Computed values

Calculations on cubic Sc₄PN₃ (space group Pm-3m) with r²SCAN yield a highest phonon frequency at q = 0 for the cell used in the calculation of 540.2 cm^-1.
With PET-OMAD-S (machine-learned potential), we obtain for Mg3Hf2ZrPd6 (space group Immm) an E_form of -0.72 eV/atom.
Calculations on monoclinic Zr₄V₃CrGe₄ (space group C2/m) (under an applied pressure of 10 GPa) with HISS yield a DOS near EF (about ±0.4 eV) of 0.280 states/eV per atom.
With GGA-PBEsol, we obtain for monoclinic HfZrCrN₃ (space group C2) a DOS near EF (about ±0.4 eV) of 0.335 states/eV per atom, a degree of spin polarisation around EF of -11.91 %, a highest phonon frequency at q = 0 for the cell used in the calculation of 635.7 cm^-1 and a largest on-site spin moment of 2.212 μB.
Calculations on tetragonal CsBaBr₃ (space group I4/mcm) with HISS yield a calculated energy band gap of 5.88 eV.
Calculations on orthorhombic NiCN₂ (space group Cmcm) with HSE yield a largest on-site spin moment of 1.664 μB.
Calculations on wurtz-stannite Cu₂CdSiSe₄ with PET-OMat-S (machine-learned potential) yield a lowest q = 0 optical phonon frequency ν_opt (minus sign if imaginary) of 28.74 cm^-1.
Calculations on cubic ScHfIrAg (space group F-43m) with GGA-PBEsol yield a bulk resistivity at room temperature of 41.5 μΩ cm.
Calculations on ThSi2-type YSi₂ (space group I4₁/amd) (+1% isotropic strain within the (001) plane) with PET-OMat-S (machine-learned potential) (remark: without LO-TO splitting) yield a maximum zone-center phonon frequency (no LO-TO splitting) of 391 cm^-1.
Calculations on stannite Cu₂HgGeTe₄ with GGA-PBEsol yield a lowest q = 0 optical phonon frequency ν_opt (minus sign if imaginary) of 35.93 cm^-1.
With r²SCAN, we obtain for scheelite-type BaWO4 (space group I41/a) (-2% biaxial strain in the (001) plane) a mean atomic volume of 16.5 Å³ per atom.
With revPBE0, we obtain for KBiS2 (space group P-3m1) a calculated energy band gap of 2.62 eV. Experimentally, KBiS2 (R-3m) has a band gap of 1.55 eV (powder, diffuse reflectance).
Calculations on monoclinic Cu₂MgGeSSe₃ (space group Cm) (under an applied pressure of 2 GPa) with r²SCAN (remark: without LO-TO splitting) yield a maximum zone-center phonon frequency (no LO-TO splitting) of 357 cm^-1.
Calculations on rhombohedral NiAu₂In₄ (space group R-3m) with r²SCAN yield a lowest q = 0 optical phonon frequency ν_opt (minus sign if imaginary) of 54.92 cm^-1.
With HSE, we obtain for tetragonal CaIrSn₃ (space group I4mm) a DOS near EF (about ±0.2 eV) of 0.306 states/eV per atom.
With PET-OMAD-S (machine-learned potential), we obtain for cubic FeCoAl₂ (space group Fm-3m) (under an applied pressure of 15 GPa) (remark: without LO-TO splitting) a maximum zone-center phonon frequency (no LO-TO splitting) of 408 cm^-1.